{"compound": "body-centered cubic tungsten", "method": "PBE+D3", "G_iso [GPa]": 161, "Young's modulus of a randomly oriented polycrystal [GPa]": 414, "Poisson coefficient ν in the isotropic approximation": 0.285, "elastic stiffness constant C11 [GPa]": 549, "elastic stiffness constant C12 [GPa]": 208, "elastic stiffness constant C13 [GPa]": 208, "experiment": "shear modulus = 161 GPa (polycrystal, 293 K), Young's modulus = 405 GPa (298 K, fibre), Poisson's ratio = 0.281 (295 K, from ultrasonic elastic constants), C11 = 523 GPa (single crystal, 293 K), C12 = 205 GPa (bcc)"}
{"compound": "olivine lithium magnesium phosphate", "method": "RPBE", "remark": "of the electrons alone, at long wavelengths", "n": 1.63, "birefringence δ": 0.0191}
{"compound": "monoclinic H₂Mg₇O₁₆Si₄", "space_group": "C2", "method": "PBE+D3", "remark": "in the model cell's axes, which needn't be the real crystal's", "elastic stiffness constant C11 [GPa]": 252, "elastic stiffness constant C12 [GPa]": 65.4, "elastic stiffness constant C13 [GPa]": 86.4, "elastic stiffness constant C33 [GPa]": 273, "elastic stiffness constant C44 [GPa]": 86.8, "elastic stiffness constant C66 [GPa]": 81.3}
{"compound": "cubic Al₂Mg₃O₁₂Si₃", "space_group": "Ia-3d", "method": "B3LYP", "cell volume per atom [Å³ per atom]": 9.6, "experiment": "volume = 9.36 Å³/atom (30 K, diffraction)"}
{"compound": "tetragonal BaCuFTe", "space_group": "P4/nmm", "method": "r²SCAN0", "lattice parameter a [angstrom]": 4.423, "unit-cell edge length c [angstrom]": 9.420, "experiment": "a = 4.43, c = 9.371 Å (cell quoted from ICSD entry 245624)"}
{"compound": "trigonal Bi₂Cl₃Cs₃I₆", "space_group": "P-3m1", "method": "B3LYP", "remark": "it relaxed far from the starting structure", "calculated electronic band gap [eV]": 3.42, "experiment": "band gap = 2.07 eV"}
{"compound": "hexagonal B₁₂Ga₃IK₃S₁₂Sm", "space_group": "P6₃22", "method": "r²SCAN0", "cell volume per atom [Å³ per atom]": 20.9, "experiment": "volume = 21.05 Å³/atom (293 K, diffraction)"}
{"compound": "scheelite strontium tungstate", "space_group": "I4₁/a", "method": "BEEF-vdW", "ΔEf [eV/atom]": -2.75, "experiment": "formation enthalpy = -1639 kJ/mol (298 K, Barin's thermochemical tables)"}
{"compound": "orthorhombic EuLiPSe₄", "space_group": "Ama2", "method": "AM05", "Eu spin moment [Bohr magnetons]": 6.73}
{"compound": "AlB2-type lutetium diboride", "space_group": "P6/mmm", "method": "r²SCAN0", "lattice parameter a [angstrom]": 3.236, "unit-cell edge length c [angstrom]": 3.700, "experiment": "a = 3.244 Å (AlB2 type)"}
{"compound": "rock-salt ZrC", "space_group": "Fm-3m", "method": "MS2", "G_iso [GPa]": 174, "Young's modulus of a randomly oriented polycrystal [GPa]": 419, "Poisson coefficient ν in the isotropic approximation": 0.201, "elastic stiffness constant C11 [GPa]": 494, "elastic stiffness constant C12 [GPa]": 102, "elastic stiffness constant C13 [GPa]": 102, "experiment": "shear modulus = 172 GPa (single crystal, 298 K), Young's modulus = 390 GPa (cubic, 300 to 700 K), Poisson's ratio = 0.19 (298 K), C11 = 472 GPa (cubic, single crystal, 298 K), C12 = 98.7 GPa (single crystal, 298 K, carbon-deficient, ZrC0.89 to ZrC0.94)"}
{"compound": "hcp ruthenium metal", "system": "using the r²SCAN-relaxed structure", "method": "RPA", "bulk modulus B0 [GPa]": 320, "experiment": "bulk modulus = 320.8 GPa (hcp)"}